When CdB<sub>2</sub>TiO<sub>6</sub> in R-3, no. 148 is calculated with revPBE0, the bulk modulus is 143 GPa.
We ran DFT-LDA on rocksalt calcium telluride in Fm-3m, no. 225 and found that its bulk modulus is 45 GPa. Experimentally, it has a bulk modulus of 41.8 GPa (high-pressure X-ray diffraction).
When BiPbCsBr<sub>6</sub> in P312, no. 149 is calculated with PET-MAD-S 1.6 (machine-learned potential), the bulk modulus is 10 GPa.
When Cu<sub>2</sub>MgGeTe<sub>4</sub> in I-42m, no. 121 is calculated with DFT (PBEsol), the bulk modulus is 52 GPa.
When AlMg<sub>2</sub>CuTe<sub>4</sub> in I-42m, no. 121 is calculated with MACE-MPA-0 (machine-learned potential), the bulk modulus is 43 GPa.
When AuCaSrSb in F-43m, no. 216 is calculated with BEEF-vdW, the bulk modulus is 37 GPa.
We ran DFT (PBEsol) on InBa<sub>2</sub> in I4/mcm, no. 140 and found that its bulk modulus is 18 GPa.
When mercury telluride in F-43m, no. 216 is calculated with DFT (PBEsol), the bulk modulus is 42 GPa. Experiment gives HgTe (F-43m) a bulk modulus of 42.3 GPa.
When Sr2CuZn in Amm2 is calculated with DFT (PBEsol), the bulk modulus is 28 GPa.
When Al<sub>3</sub>Ga<sub>4</sub>N<sub>5</sub>P<sub>2</sub> in Cm, no. 8 is calculated with PET-MAD-S 1.6 (machine-learned potential), the bulk modulus is 142 GPa.
We ran PET-MAD-S 1.6 (machine-learned potential) on HfAgKF<sub>6</sub> in P312, no. 149 and found that its bulk modulus is 24 GPa.
When HfMo3N4 in Pm-3m is calculated with DFT (PBEsol), the bulk modulus is 336 GPa.